compound  space group  system  observed  theory  remark  result
gallium monosulfide  -  2D sheet  -  PBE  -  electron band mass 0.22 m0
rock-salt TiN  Fm-3m  -  bulk modulus 292 GPa  MS2  -  compression modulus 308 GPa
Ga2AlP2N  P3m1  -  -  PBEsol  -  lattice constant a 3.643 Å; c-axis length 8.906 Å; mass density 3.932 g/cc; average nearest-neighbor distance ⟨dNN⟩ 2.134 Å; shortest bond length from N to its first coordination sphere 1.884 Å; largest N–ligand distance in the first coordination shell 1.884 Å
TiV2  Fd-3m  on the lattice of HfV2  -  r²SCAN  -  mean density of states in a window of roughly ±0.2 eV centred on EF 1.612 states/eV per atom; spin polarization P close to the Fermi level -39.58 %; max. atomic spin moment ms 1.012 μ_B
potassium hafnium fluoride  C2/c  (001)-plane biaxial strain: +2%  -  PBEsol  doubtful  hole eff. mass (directional harmonic avg.) 8.765 m0
SrAgSF  P4/nmm  uniaxial [001] strain of -1.2%  unstrained SrAgSF (P4/nmm): a = 4.059 Å  PBEsol  -  lattice constant a 4.055 Å; c-axis length 8.807 Å; mass density 5.654 g/cc; average nearest-neighbor distance ⟨dNN⟩ 2.551 Å; shortest bond length from F to its first coordination sphere 2.462 Å; largest F–ligand distance in the first coordination shell 2.462 Å
Ru2CoNiSi8  Cm  -  -  PBEsol  -  lattice constant a 12.45 Å; cell length b 3.763 Å; c-axis length 6.979 Å; mass density 5.549 g/cc; average nearest-neighbor distance ⟨dNN⟩ 2.312 Å; angle between the a and c axes of the conventional cell 94.96 deg
YNbCS  R3m  -  -  r²SCAN  -  mean atomic volume 15.9 Å^3/atom
RhAgCd4  I4/mmm  -  -  MACE-MPA-0 (machine-learned potential)  -  compression modulus 62 GPa
ordered Hg0.25Zn0.75S0.5Se0.5  P3m1  -  -  HSE06@PBE  -  theoretical direct band gap 1.779 eV
TiZn2  P63/mmc  -  volume 15.19 Å³/atom (diffraction)  SevenNet-l3i5 (machine-learned potential)  -  mean atomic volume 15.2 Å^3/atom
TiWO5  Pmn21  uniaxial [010] strain of +1%  -  PBE  -  largest O–ligand distance in the first coordination shell 2.008 Å; avg. transverse strain εT -0.167 %
CoWP  Pnma  -  -  r²SCAN  -  mean density of states in a window of roughly ±0.4 eV centred on EF 0.553 states/eV per atom
Li4BaN2  I41/amd  (110)-plane biaxial strain: +0.5%  -  PBEsol  -  lattice constant a 3.834 Å; c-axis length 28.17 Å; mass density 3.098 g/cc; average nearest-neighbor distance ⟨dNN⟩ 2.097 Å; shortest bond length from Li to its first coordination sphere 1.921 Å; largest Li–ligand distance in the first coordination shell 2.259 Å
Ti2CoAl3  P4mm  at a pressure of 2.5 GPa  -  r²SCAN  -  mean atomic volume 14.3 Å^3/atom
ReMoO6  P4mm  uniaxial [100] strain of +3%  -  LDA  -  mean density of states in a window of roughly ±0.2 eV centred on EF 0.161 states/eV per atom